Simulation summary

1. SeTi₂ (space group P6₃/mmc, hexagonal): HSE computed band gap 0.00 eV
2. Pb₃SbY₄Zr₄ (space group I4mm, tetragonal): HSE computed band gap 0.00 eV
3. Si₇Sn (space group R3m, rhombohedral): HSE computed band gap 0.50 eV
4. GaInN₂ (space group P-4m2, tetragonal), (100) biaxial strain, ε_∥ = +2%, ε_⊥ = 0: HSE computed band gap 1.11 eV; vs measured: In0.5Ga0.5N (alloy, wurtzite, P63mc): band gap 1.75 eV (film, 295 K, optical absorption)
5. CsO₃RbSn₂ (space group R-3m, rhombohedral), at 6 GPa: r²SCAN computed band gap 0.88 eV
6. alpha-germanium(IV) nitride, uniaxial strain ε = +1.2% along [11-20]: PBEsol0 computed band gap 4.42 eV
7. MoNi₂Pt (space group Pmm2, orthorhombic): BLYP computed band gap 0.00 eV
8. La2AgIn3 (space group P3m1), at 6 GPa: HSE computed band gap 0.00 eV
9. BiMoN₃ (space group Cmcm, orthorhombic), -1% (001) biaxial strain: HSE computed band gap 0.99 eV
10. Br₂Cl₄CsInZn (space group C2, monoclinic): DD-r2SCANH computed band gap 6.48 eV
11. Bi₄S₃Sb₂ (space group P-3m1, trigonal), +1.5% (0001) biaxial strain: HSE06+D3 computed band gap 0.73 eV
12. AgBa₂Br₆Na (space group R3, rhombohedral): AM05 computed band gap 3.04 eV